Computed values

r2SCAN+rVV10 gives orthorhombic MgCd2Te2S (Imm2) a volumetric mass density of 4.90 g/cm3, an E_hull (compound itself excluded from the hull) of 105 meV atom⁻¹ and a cohesive energy per atom of 2.90 eV/atom.
r2SCAN predicts that trigonal Sc2Rh3Zn (P-3m1) has a surface energy of the most stable facet and termination of 1.85 J/m2 and a WF of the most easily formed facet in its most stable termination of 4.11 eV.
r2SCAN gives the (110) tetragonal NaBa4Al2B8O18Br3 surface (P42nm) an ionization energy of 6.45 eV.
HSE06, as a correction to r2SCAN gives the (10-10) gamma-Ba4Ta2O9 surface (P63/m) an ionization energy (HSE06) of 4.84 eV and an electron affinity χ calculated with HSE06 of -0.81 eV.
a Pourbaix diagram (r2SCAN, with tabulated energies of ions and oxides) predicts that hexagonal PdBi (P63/mmc) (pH: 7) has a ΔG_pbx (pH 7, 1.23 V) of 1.56 eV/atom, a dissolved plus gaseous atom fraction on an O- and H-free basis (pH = 7, E = 1.23 V) of 0.00 % and a volume of O-bearing solid corrosion products normalized to the volume of material consumed (pH 7, 1.23 V) of 1.5.
r2SCAN gives the (021) orthorhombic TiAg3 surface (Pmmn) a workfunction of 4.22 eV.
r2SCAN gives orthorhombic BaPd2In5 (Immm) an E_f of -0.59 eV/atom.
r2SCAN+rVV10 predicts that stannite-type Cu2CdSnS4 has a volumetric mass density of 4.83 g/cm3, an E_hull (compound itself excluded from the hull) of 7 meV atom⁻¹ and a cohesive energy per atom of 3.70 eV/atom. Measurements on Cu2CdSnS4 (I-42m) find a density of 4.75 g/cm³ (tetragonal, experimental).
r2SCAN gives trigonal Zr3C2H (P-3m1) (spin-paired calculation) an E_f of -0.84 eV/atom.
r2SCAN gives Y2NiGaSn5 (Amm2) a mean E_vac for a set of vacancies of 1.12 eV.
r2SCAN+rVV10 gives Cs2Sb3Te6 (C2/m) a volumetric mass density of 5.23 g/cm3, an E_hull (compound itself excluded from the hull) of 48 meV atom⁻¹, a cohesive energy per atom of 2.73 eV/atom and a density of states at the Fermi energy of 0.49 per eV per atom.
r2SCAN predicts that NaCl (P63/mmc) has an average volume per atom of 26.9 Å^3/atom. In the lab, NaCl (Fm-3m) shows a volume of 22.43 Å³/atom (diffraction).